compound  symmetry  system  theory  remark  result  measured
WSeTe  P-3m1, No. 164  +1% biaxial strain parallel to (0001)  r2SCAN+D3(BJ)  -  unit-cell parameter a 3.449 Å; lattice parameter c 13.56 Å; mass density 9.282 g/cc; average nearest-neighbor distance ⟨d$_{NN}$⟩ 2.608 Å; shortest Te nearest-neighbour distance 2.714 Å; maximum distance from Te to its first-shell neighbors 2.714 Å  -
Hg$_3$ZnSe$_4$  P3m1, No. 156  -  GGA-PBEsol  -  mass density 7.466 g/cc; average nearest-neighbor distance ⟨d$_{NN}$⟩ 2.581 Å; unit-cell parameter a 4.244 Å; lattice parameter c 14.02 Å; average of the 4 shortest interatomic distances from the Hg site 2.642 Å  -
ZrNbCl$_6$  Fm-3m, No. 225  -  r²SCAN  -  calculated band-gap energy 0.00 eV  -
KBiHf$_2$O$_6$  P4/mmm, No. 123  -  HSE03  -  calculated band-gap energy 3.24 eV  -
SnSi$_4$C$_5$  I-4m2, No. 119  -  PBEsol+D3  -  ΔH$_f$ 0.02 eV per atom  -
TeSe  P4/mmm, No. 123  -2.25% uniaxial deformation along [110]  GGA-PBEsol  -  calculated band-gap energy 0.00 eV  unstrained Se0.5Te0.5 (alloy, P3121): optical gap = 0.75 eV (approximate, nominal composition, optical absorption)
Ba$_{10}$As$_5$ClBr$_4$  R-3m, No. 166  -  PET-OMat-S (machine-learned potential)  -  V/N 39.5 A^3/atom  -
cubic K$_2$SiF$_6$  -  +1.6% uniaxial deformation along [001]  GGA-PBE  without LO-TO splitting  maximum zone-center phonon frequency (no LO-TO splitting) 700 cm-1  unstrained K2SiF6 (Fm-3m): highest zone-centre phonon = 740 cm⁻¹ (powder, infrared absorption in Nujol mull)
WSSe  -  2D sheet, strained +1% along both in-plane axes  GGA-PBE  -  min. optical phonon freq. at Γ (imag. as negative) 185.2 cm-1  -
Al$_2$ScInN$_4$  P2/m, No. 10  +0.8% uniaxial deformation along [001]  SCAN  -  E$_{strained}$ − E$_{unstrained}$ 0.743 meV atom⁻¹; applied uniaxial stress (σ > 0 for tension) 3.312 GPa  -
W2SeTe3  -  sheet  Stillinger-Weber (force field)  -  min. optical phonon freq. at Γ (imag. as negative) 91.48 cm-1  -
Mg$_2$ZnHgSTe$_3$  Pmm2, No. 25  +0.5% biaxial strain parallel to (001)  GGA-PBEsol  -  V/N 29.4 A^3/atom  -